Compound  Space group  Case  Functional  Remark  Result  expt.
cubic ordered Ta$_{0.25}$Nb$_{0.75}$C  No. 221  -  DFT (r2SCAN)  -  cell length a 4.477 angstrom  -
cubic Zr$_{3}$Zn$_{2}$O  No. 213  -  optPBE-vdW  -  electronic density of states near the Fermi level (within about 0.4 eV) 0.768 states/eV per atom  -
hexagonal MgGa  No. 187  (11$\bar{2}$0) face, 4.7 Å slab  DFT (PBEsol)  doubtful  work function Φ 3.89 eV  -
rhombohedral V$_{2}$CS  No. 166  Se-on-S substitution, 1 out of 7  DFT (r2SCAN)  -  cell length a 3.118 angstrom; lattice parameter c 16.48 angstrom; avg. dopant–NN distance (6 neighbors) 2.561 angstrom; lattice volume change on a per-atom basis 1.217 %  -
pyrite-type palladium disulfide  -  -  DFT (PBEsol)  -  average volume per atom 16.7 Å³ per atom  PdS2 (Pbca): volume 18.99 Å³/atom (diffraction)
hexagonal BaCuSn  No. 194  neutral vacancy on the Sn sublattice, 24-atom supercell, referenced to the pure elements  DFT (r2SCAN)  -  formation enthalpy 1.89 eV  -
monoclinic CaLa$_{2}$Ni$_{4}$Ga$_{2}$  No. 12  -  MS-B86bl  doubtful: it includes the strain energy of another functional's geometry  formation energy per atom -0.45 eV atom⁻¹  -
tetragonal Zr$_{2}$AgIn  No. 139  neutral vacancy on the Ag sublattice, 32-atom supercell, referenced to the pure elements  r²SCAN+SOC  -  formation enthalpy 1.74 eV  -
NiAs-type nickel polonide  -  neutral interstitial Po, calculated in a cell of 32 atoms  DFT (LDA)  -  electronic density of states near the Fermi level (within about 0.4 eV) 0.724 states/eV per atom  -
tetragonal Pd$_{3}$Cu$_{2}$  No. 123  -  EAM (force field)  -  bulk modulus 157 GPa  -
monoclinic TaW$_{4}$Mo  No. 11  neutral W-on-Mo antisite, 24-atom supercell, referenced to the pure elements  DFT (r2SCAN)  -  formation enthalpy 0.09 eV  -
CsCu3S2  P-3m1  neutral S vacancy, 36-atom cell  r²SCAN+rVV10  -  calculated largest eigenvalue gap in the neighborhood of the Fermi level 1.714 eV; calculated HOMO-LUMO energy gap ΔE$_{HL}$ 1.714 eV  -